{"compound": "TaW5Mo", "space_group": "Fmm2, #42", "system": "-3% equibiaxial strain in (001)", "method": "hybrid DFT (HSE06)", "atomic volume [Å³/atom]": 15.5}
{"compound": "ReSSe", "space_group": "P3m1", "method": "r2SCAN+D3(BJ)", "atomic volume [Å³/atom]": 19.2}
{"compound": "ordered Mg0.2Cd0.8S0.8Te0.2", "space_group": "R3m, #160", "system": "-1.2% strain applied along the [0001] axis", "method": "hybrid DFT (HSE06)", "atomic volume [Å³/atom]": 26.5}
{"compound": "Ta4Au", "space_group": "Fmmm, #69", "method": "DFT (r2SCAN)", "atomic volume [Å³/atom]": 17.9}
{"compound": "Ir3Ni2GeSi4", "space_group": "Amm2", "method": "SevenNet-0 (machine-learned potential)", "atomic volume [Å³/atom]": 14.1}
{"compound": "Na2SrSe2", "space_group": "P-3m1, #164", "system": "-2% equibiaxial strain in (11-20)", "method": "PBEsol+D3(BJ)", "atomic volume [Å³/atom]": 25.3}
{"compound": "KBa2O6I", "space_group": "Fm-3m, #225", "method": "DFT (LDA)", "atomic volume [Å³/atom]": 15.4}
{"compound": "NbCoSi", "space_group": "R-3m, #166", "method": "hybrid DFT (HSE06)", "atomic volume [Å³/atom]": 14.9}
{"compound": "W2Ru5", "space_group": "R-3m", "system": "+2.4% biaxial strain in the (0001) plane", "method": "PET-OMat-S (machine-learned potential)", "atomic volume [Å³/atom]": 15.0}
{"compound": "Ca4Sn2S3O5", "space_group": "Pm, #6", "system": "-0.5% equibiaxial strain in (001)", "method": "hybrid DFT (HSE06)", "atomic volume [Å³/atom]": 17.3}
{"compound": "MnCu5Sb", "space_group": "P4/mmm, #123", "method": "DFT-PBEsol", "atomic volume [Å³/atom]": 14.2}
{"compound": "SrPtGa6", "space_group": "P4/mmm, #123", "method": "MACE-MPA-0 (machine-learned potential)", "atomic volume [Å³/atom]": 20.3}
{"compound": "CoPtGa8", "space_group": "Cmmm, #65", "method": "DFT (r2SCAN)", "atomic volume [Å³/atom]": 17.7}
{"compound": "Ti3NiRh2", "space_group": "P4/mmm, #123", "method": "PET-OMat-S (machine-learned potential)", "atomic volume [Å³/atom]": 14.5}
{"compound": "Y3Hg4Al2", "space_group": "C2/m, #12", "method": "DFT (r2SCAN)", "atomic volume [Å³/atom]": 23.0}
{"compound": "Fe3Ni5", "space_group": "R-3m, #166", "system": "under an applied pressure of 2.5 GPa", "method": "EAM (force field)", "atomic volume [Å³/atom]": 10.5}
{"compound": "LiFeN", "space_group": "Pmn21, #31", "method": "DFT-PBEsol", "atomic volume [Å³/atom]": 9.3}
{"compound": "HSbSe2", "space_group": "C2/m, #12", "method": "PET-OMat-S+D3(BJ) (machine-learned potential)", "atomic volume [Å³/atom]": 22.6}
{"compound": "ordered Mo0.5W0.5B2", "space_group": "R-3m, #166", "system": "0% unlike-species pairs, R-3m ordering", "method": "DFT-PBEsol", "atomic volume [Å³/atom]": 9.0}
{"compound": "Ti2FeCo2", "space_group": "Immm", "system": "-2% uniaxial strain along [001]", "method": "DFT-PBEsol", "atomic volume [Å³/atom]": 12.6}
{"compound": "Zr2CrAg", "space_group": "P4/mmm, #123", "system": "+2% equibiaxial strain in (001)", "method": "DFT-PBEsol", "atomic volume [Å³/atom]": 18.0}
{"compound": "Pb2SiS4", "space_group": "P21/m, #11", "method": "DFT (r2SCAN)", "atomic volume [Å³/atom]": 24.9, "measured": "Pb2SiS4 (P21/c): volume = 24.43 Å³/atom (diffraction)"}
{"compound": "Hf7AlC2N2", "space_group": "Pmm2, #25", "system": "+3% equibiaxial strain in (001)", "method": "PET-OMAD-S (machine-learned potential)", "atomic volume [Å³/atom]": 15.7}
{"compound": "Cu2ZnGeS4", "space_group": "Ama2", "system": "+1.5% biaxial strain in the (100) plane", "method": "PET-OMat-S (machine-learned potential)", "atomic volume [Å³/atom]": 19.7}